First-principles data

Crystal, Space group, Case, Theory, Remark, Result, experiment
tetragonal YC2, I4/mmm, -, DFT-r2SCAN, -, lattice constant a 3.6763 Å; lattice parameter c 6.1843 Å, "a = 3.66, c = 6.169 Å (tetragonal, CaC2 type)"
B1-phase AlN with Zn occupying 12.5% and Ti occupying 12.5% of cation sites, -, "stress-free, one quasi-random Al36Zn6Ti6N48 cell", DFT-PBEsol, not checked against measurements, a 4.108 Å, -
"zb-AlN:Be,Si with Be on 12.5% and Si on 12.5% of cation sites", -, "stress-free, one quasi-random Al36Be6Si6N48 cell", DFT (LDA), not checked against measurements, a 4.271 Å, -
"Pca2₁ Hf0.5Zr0.5O2 with 6.25% Gd on cation sites, compensated by vacancies on 1.56% of O sites", -, "(111) film at +1% biaxial strain, one quasi-random Hf15Zr15Gd2O63 cell", DFT-PBEsol, not checked against measurements, a 5.276 Å; lattice parameter b 5.075 Å; lattice constant c 5.108 Å, -
zinc blende GaN with Er on 16.7% of the cation sites, -, "stress-free, one quasi-random Ga40Er8N48 cell", DFT-PBEsol, not checked against measurements, a 4.610 Å, -
polar orthorhombic (Pca21) HfO2 with La on 12.5% of the cation sites and compensating vacancies on 3.12% of the O sites, -, "stress-free, one quasi-random Hf28La4O62 cell", DFT-PBEsol, not checked against measurements, a 5.261 Å; lattice parameter b 5.091 Å; lattice constant c 5.142 Å, -
CsCl-type ScPt, -, -, RPBE, the lattice has imaginary phonons at 295 K in one or more functionals, lattice constant a 3.331 Å, a = 3.27 Å (CsCl type)
"Pca2₁ HfO2 with 3.12% Mg on cation sites, compensated by vacancies on 1.56% of O sites", -, "(001) film at -2% biaxial strain, one quasi-random Hf31MgO63 cell", r2SCAN+rVV10, not checked against measurements, a 5.118 Å; lattice parameter b 4.915 Å; lattice constant c 5.121 Å, -
ZrCuGa, No. 194, -, DFT-r2SCAN, the lattice has imaginary phonons at 295 K in one or more functionals, lattice constant a 4.2015 Å; lattice parameter c 6.4605 Å, -
wurtzite-structure AlN containing 4.17 at.% zinc and 4.17 at.% hafnium relative to total cations, -, "stress-free, one quasi-random Al44Zn2Hf2N48 cell", r2SCAN+rVV10, not checked against measurements, a 3.131 Å; lattice constant c 4.995 Å, -
polar orthorhombic (Pca21) Hf0.5Zr0.5O2 with Ga on 6.25% of the cation sites and compensating vacancies on 1.56% of the O sites, -, "(111) film at -1% biaxial strain, one quasi-random Hf15Zr15Ga2O63 cell", r2SCAN+rVV10, not checked against measurements, a 5.221 Å; lattice parameter b 5.017 Å; lattice constant c 5.039 Å, -
"zb-GaN:Sr,Sn with Sr on 8.33% and Sn on 8.33% of cation sites", -, "stress-free, one quasi-random Ga40Sr4Sn4N48 cell", DFT (LDA), not checked against measurements, a 4.572 Å, -
polar orthorhombic (space group No. 29) Hf0.5Zr0.5O2 co-substituted with La (6.25% of cation sites) and Ce (3.12% of cation sites) plus compensating O-site vacancies (1.56% of O sites), -, "stress-free, one quasi-random Zr15Hf14La2CeO63 cell", DFT-HSE06, not checked against measurements, a 5.292 Å; lattice parameter b 5.086 Å; lattice constant c 5.138 Å, -
wurtzite-type GaN doped with zinc on 8.33% of the cation sites and oxygen on 8.33% of the anion sites, -, "stress-free, one quasi-random Ga44Zn4N44O4 cell", DFT (LDA), not checked against measurements, a 3.157 Å; lattice constant c 5.145 Å, -
"Pca2₁ ZrO2 with 3.12% Cd on cation sites, compensated by vacancies on 1.56% of O sites", -, "stress-free, one quasi-random Zr31CdO63 cell", r2SCAN+rVV10, not checked against measurements, a 5.271 Å; lattice parameter b 5.061 Å; lattice constant c 5.101 Å, -
"Al0.67Sc0.33N in the flat-layer P6_3/mmc-type hexagonal structure (planarity imposed), 16.7% of cation sites occupied by B", -, "clamped to the wurtzite phase's (0001) plane at -1% biaxial strain, one quasi-random Al24Sc16B8N48 cell", r2SCAN+rVV10, not checked against measurements, a 3.186 Å; lattice constant c 4.792 Å, -
polar Pca2₁ phase of HfO2 with 6.25 cat.% Ce, -, "(111) film at +3% biaxial strain, one quasi-random Hf30Ce2O64 cell", DFT-PBEsol, not checked against measurements, a 5.317 Å; lattice parameter b 5.115 Å; lattice constant c 5.119 Å, -
TiAl3, I4/mmm, -, DFT-r2SCAN, -, lattice constant a 3.824 Å; lattice parameter c 8.559 Å, -
B1-phase GaN with Si occupying 6.25% of the cation sites and 2.08% of the cation sites vacant for charge compensation, -, "stress-free, one quasi-random Ga44Si3N48 cell", DFT (LDA), not checked against measurements, a 4.166 Å, -
Y-doped wurtzite Al0.75Sc0.25N with Y on 16.7% of cation sites, -, "(0001) film at -3% biaxial strain, one quasi-random Al28Sc12Y8N48 cell", DFT-PBEsol, not checked against measurements, a 3.257 Å; lattice constant c 5.231 Å, -
LiIrGa2, No. 225, -, RPBE, -, lattice constant a 6.1426 Å, "a = 6.032 Å (295 K, powder X-ray diffraction)"
"strontium-substituted ZrO2 in the ferroelectric o-phase (Pca21) with a cation doping level of 6.25%, a compensating vacancy concentration of 3.12% of O sites and sequential dopant filling of adjacent (001) cation layers", -, "stress-free, Zr30Sr2O62 cell", r2SCAN+rVV10, not checked against measurements, a 5.275 Å; lattice parameter b 5.086 Å; lattice constant c 5.133 Å, -
wurtzite-structure GaN containing 4.17 at.% zinc and 2.08 at.% tantalum relative to total cations, -, "stress-free, one quasi-random Ga45Zn2TaN48 cell", DFT-HSE06, not checked against measurements, a 3.195 Å; lattice constant c 5.187 Å, -
rs-Al0.67Sc0.33N with 16.7 cation% B, -, "stress-free, one quasi-random Al24Sc16B8N48 cell", DFT (LDA), not checked against measurements, a 4.202 Å, -